DFT results

Task: estimate the RPBE result for orthorhombic CdHgSBr (space group No. 65).
Answer: E_f -0.46 eV per atom

Task: estimate the AM05 result for zinc-blende CdTe (remark: without LO-TO splitting).
Answer: top zone-centre optical mode 137 cm^-1
In experiments on it, the highest zone-centre phonon is 141 cm⁻¹ (Raman scattering).

Q: What does PBE+D3 give for perovskite MgKF3 (space group No. 221)?
A: The C33 is 133 GPa, the C44 is 45.7 GPa and the C66 is 45.7 GPa.
When MgKF3 (Pm-3m) is measured, the C44 is 50 GPa (298 K, ultrasonic pulse superposition).

Task: estimate the vdW-DF-cx result for Pd2MnSn (space group Fm-3m).
Answer: E_f -0.39 eV per atom

Q: What does HSE06, corrected for spin-orbit coupling give for monoclinic Cs2Hg3I8 (cesium mercury iodide) (space group No. 8) (remark: it relaxed far from the starting structure)?
A: The E_f is -0.84 eV per atom.

Task: estimate the rVV10 result for cubic spinel In2CdO4.
Answer: cell length a 9.342 Å
Measurements on it find a = 9.115 Å (spinel).

Task: estimate the r²SCAN+rVV10, with HSE06's ε∞ result for orthorhombic CuGeO3 (space group Pmma).
Answer: total (electronic + ionic) dielectric constant 6.8

Q: What does MS2 give for spherocobaltite (CoCO3)?
A: The shear modulus (isotropic average) is 59.9 GPa, the E_iso is 156 GPa, the Poisson coefficient ν in the isotropic approximation is 0.302, the C11 is 261 GPa, the C12 is 112 GPa and the C13 is 81.5 GPa.